Simulation summary

rutile HfO<sub>2</sub> [P4<sub>2</sub>/mnm, No. 136]; GGA-PBE; V/N 12.5 Å^3/atom [experimental value: HfO2 (P21/c): volume 11.53 Å³/atom (diffraction)]
Al1 N1 [Fm-3m, No. 225]; DFT-LDA; V/N 8.0 Å^3/atom [experimental value: Al1 N1 (P63mc): volume 10.43 Å³/atom (diffraction)]
P2 Pd3 S8 [P-3m1, No. 164]; PBE+D3(BJ); V/N 22.3 Å^3/atom [experimental value: volume 22.54 Å³/atom (diffraction)]
Mg2SnGeO6 [Cm], -1.6% biaxial strain in the (100) plane; rigid-ion Morse (force field); V/N 11.7 Å^3/atom
fcc Co; PET-OMat-S (machine-learned potential); V/N 10.9 Å^3/atom [experimental value: volume 11.13 Å³/atom (291 K, diffraction)]
CaGaGeH [P3m1]; DFT-LDA; V/N 16.3 Å^3/atom [experimental value: volume 17.90 Å³/atom (diffraction)]
ordered Cd<sub>0.5</sub>Hg<sub>0.5</sub>S<sub>0.5</sub>Te<sub>0.5</sub> [P3m1, No. 156], +0.8% biaxial strain in the (0001) plane; GGA-PBEsol; V/N 30.0 Å^3/atom
S1 Se1 Si1 [P3m1, No. 156]; PBE+D3(BJ); V/N 19.3 Å^3/atom
Hf2TiVO8 [P-42m]; MACE-MPA-0 (machine-learned potential); V/N 10.6 Å^3/atom
S1 Sb2 Te2 [R3m, No. 160], at 6 GPa; PBE+D3(BJ); V/N 25.7 Å^3/atom
Hg3Sb [Pmmm]; PET-OMat-S (machine-learned potential); V/N 28.4 Å^3/atom
C1 Si1 Sn1 V1 [R3m, No. 160]; rev-vdW-DF2; V/N 16.3 Å^3/atom